{"compound": "La3Mo2N6", "space_group": "I4/mmm, tetragonal", "method": "r²SCAN", "density [g/cm3]": 7.19, "E_hull (compound itself excluded from the hull) [meV per atom]": 53, "crystal binding energy relative to isolated atoms [eV/atom]": 5.96, "total DOS at the Fermi energy [per eV per atom]": 0.38}
{"compound": "Li2Sn2O5", "space_group": "C2/m, monoclinic", "method": "r²SCAN", "maximum eigenvalue of the hole effective-mass tensor [m₀]": 31.01, "energy separation between the highest and second-highest valence bands at the VBM k-point [eV]": 0.17, "smallest splitting between the lowest and next conduction bands near the conduction band minimum [eV]": 2.78, "minimum energy spacing between the highest and second-highest valence bands near the band edge [eV]": 0.01, "abs(E_c↑ − E_c↓) [eV]": 0.00, "abs(E_v↑ − E_v↓) [eV]": 0.00}
{"compound": "β-zinc molybdenum oxide", "method": "r²SCAN", "calculated E_P at the smallest direct gap [eV]": 0.47}
{"compound": "Y4P3", "space_group": "Pm-3m, cubic", "method": "r²SCAN", "bulk resistivity at room temperature [micro-ohm cm]": 65.6}
{"compound": "Sr2CuO2Br", "space_group": "R-3m, rhombohedral", "measured": "volume 22.21 Å³/atom (diffraction)", "method": "optB86b-vdW", "volume [A^3/atom]": 22.1}
{"compound": "β-pearl ash", "measured": "K2CO3 (P21/c): static permittivity 5.6 (289 K)", "method": "r²SCAN", "ε_s": 6.7}
{"compound": "Nb3Ru", "space_group": "P4/mmm, tetragonal", "method": "r²SCAN", "total magnetic moment per atom [Bohr magnetons per atom]": 0.00}
{"compound": "Pb4O3I2", "space_group": "C222", "method": "HSE06", "calculated minimum direct band gap [eV]": 1.70}
{"compound": "Ca2Cu2P2H", "space_group": "P-6m2", "method": "isotropic Eliashberg theory in PBEsol", "superconducting critical temperature T_c from the isotropic Eliashberg equations [K]": 0.0}
{"compound": "Cs2Y2(SeO5)(SeO4)2", "space_group": "C2/c", "method": "r²SCAN", "total magnetic moment per atom [Bohr magnetons per atom]": 0.00}
{"compound": "ZrAsBr", "space_group": "Pmmn, orthorhombic", "method": "r²SCAN+D4", "DOS effective mass of electrons m_de [m₀]": 2.46, "smallest splitting between the lowest and next conduction bands near the conduction band minimum [eV]": 0.00, "electron effective mass in the lightest direction [m₀]": 0.76, "maximum directional electron effective mass [m₀]": 2.93, "energy of the next band above the CBM at the same k-point, relative to the CBM [eV]": 0.16, "hole DOS mass [m₀]": 0.70}
{"compound": "TlCa2SbTe4", "space_group": "P21/m", "method": "r²SCAN+rVV10", "formation energy [eV/atom]": -1.05}
{"compound": "Ba3Al2Si2", "space_group": "Immm, orthorhombic", "method": "r²SCAN", "electrical resistivity due to phonon scattering at 300 K in the direction of highest conductivity, calculated with r²SCAN [micro-ohm cm]": 42.66}
{"compound": "Zn3BeTe4", "space_group": "R3m, rhombohedral", "method": "r²SCAN+rVV10 with independent particles and r²SCAN+rVV10's gap, where absorption reaches 1 per μm", "absorption onset (α = 1 μm⁻¹) [eV]": 2.28}
{"compound": "Ra(ClO2)2", "space_group": "C2/m", "method": "r²SCAN", "total magnetic moment per atom [Bohr magnetons per atom]": 0.00}
{"compound": "Ti3B2", "space_group": "P4/mbm", "method": "r²SCAN", "density [g/cm3]": 4.64, "E_hull (compound itself excluded from the hull) [meV per atom]": 77, "crystal binding energy relative to isolated atoms [eV/atom]": 5.92, "total DOS at the Fermi energy [per eV per atom]": 0.52}
{"compound": "Li4TiS3Br2", "space_group": "Imm2, orthorhombic", "method": "r²SCAN", "volume [A^3/atom]": 18.1}
{"compound": "TaNbO5", "space_group": "P-1, triclinic", "method": "r²SCAN", "optical dielectric constant": 5.43}
{"compound": "MgGa2Si2O8", "space_group": "Cmce, orthorhombic", "method": "r²SCAN", "volume [A^3/atom]": 9.8}
{"compound": "Na2TiMo3O12", "space_group": "R3, rhombohedral", "method": "r²SCAN, at 0 K, by one route", "spontaneous electric polarisation (P_s) [μC cm⁻²]": 83.8}
{"compound": "CsRbAu2", "space_group": "Fm-3m", "system": "carriers: electrons", "method": "PBEsol, with HSE06's band energies", "mobility of electrons along the most favourable axis, calculated with full matrix elements [cm² V⁻¹ s⁻¹]": 120, "weighted electron mobility μ(m*_DOS/m_e)^(3/2) [cm² V⁻¹ s⁻¹]": 56, "electron transport lifetime τ_tr [fs]": 17, "magnitude of the Seebeck coefficient at an electron concentration of 10¹⁸ cm⁻³ in that model [uV/K]": 430, "fraction of the electron resistivity due to acoustic-phonon scattering [%]": 0.0, "HSE06 electron DOS effective mass [m₀]": 0.62}
{"compound": "NaAl(AsO4)F", "space_group": "C2/c, monoclinic", "measured": "volume 10.93 Å³/atom (diffraction)", "method": "r²SCAN", "volume [A^3/atom]": 11.1}
{"compound": "LiGaAl", "space_group": "Cmcm", "method": "r²SCAN", "volume [A^3/atom]": 15.9}
{"compound": "BaAl3Ge", "space_group": "I4mm, tetragonal", "method": "r²SCAN", "solar-weighted absorptance of a planar surface [%]": 42, "Q_LSP (−ε′/ε″) at 250 nm": 1.34, "reflectivity R(λ = 250 nm) [%]": 68, "light transmittance τ_v of a layer of thickness 10 nm under daylight illumination [%]": 17}